{"formula": "rocksalt CNb", "sg": "Fm-3m, #225", "case": "at 6 GPa", "xc": "MEAM (force field)", "volume [Å^3/atom]": 12, "experiment": "CNb (Fm-3m) at ambient pressure: volume = 11.16 Å³/atom (diffraction)"}
{"formula": "B2 RuSc", "sg": "Pm-3m, #221", "case": "-0.5% biaxial strain in the (001) plane", "xc": "DFT-r2SCAN", "volume [Å^3/atom]": 16, "experiment": "unstrained RuSc (Pm-3m): volume = 16.43 Å³/atom (diffraction)"}
{"formula": "CNTaTi", "sg": "P4/mmm, #123", "xc": "DFT-PBE", "volume [Å^3/atom]": 10}
{"formula": "fluorite-type BaF2", "case": "at 10 GPa", "xc": "LAK", "volume [Å^3/atom]": 18, "experiment": "BaF2 (Fm-3m) at ambient pressure: volume = 19.86 Å³/atom (diffraction)"}